Calculated properties

SO3Cl5P in P1, triclinic; r2SCAN+D4; V/N 23.1 Å³ per atom
Rb2Mn2O9Se2 in R3m, rhombohedral; r2SCAN+U; crystallographic density D_x 4.39 g/cm3
Sn2ZnMnAs4 in I-4, tetragonal; r²SCAN; E_f -0.24 eV per atom
VZr2NaF11 in C2/m, monoclinic; r²SCAN; magnetic moment per atom 0.00 μ_B/atom
CaB8O7N4 in P1, triclinic; r²SCAN; crystallographic density D_x 2.45 g/cm3; crystal binding energy relative to isolated atoms 6.72 eV per atom
ZrYI6 in P-1, triclinic; r2SCAN+rVV10; V/N 39.6 Å³ per atom
P3O5F3 in Cm; r2SCAN+D4; V/N 15.4 Å³ per atom
rokühnite (FeCl2·2H2O); r2SCAN+rVV10; magnetic moment per atom 0.00 μ_B/atom [observed: saturation moment per atom 0.4722 μB (in a saturating field, 4 K, static-field magnetization)]
Ca2Mn2CoAs3 in Cmcm; r²SCAN; V/N 21.0 Å³ per atom
Be2Ni2CoTm in Cmmm, orthorhombic; PBE; V/N 12.1 Å³ per atom
LuTlSe2 in R-3m, rhombohedral; r2SCAN+rVV10; crystallographic density D_x 8.09 g/cm3; decomposition energy ΔE_d (compound minus competing phases) -74 meV/atom; crystal binding energy relative to isolated atoms 4.61 eV per atom
Be2Pt2Ce in P-3m1, trigonal; PBE; E_f -0.56 eV per atom
TaSrLiO4 in P4/nmm, tetragonal; r²SCAN; V/N 12.7 Å³ per atom
ε-FeO2H; r2SCAN+rVV10; crystallographic density D_x 4.53 g/cm3; decomposition energy ΔE_d (compound minus competing phases) 5 meV/atom [observed: FeO2H (orthorhombic): density 4.28 g/cm³]
UBiYO6 in P3m1, trigonal; r2SCAN+rVV10; V/N 13.3 Å³ per atom
AuRbBr4 in P21/c, monoclinic; r2SCAN+rVV10; bulk modulus 14 GPa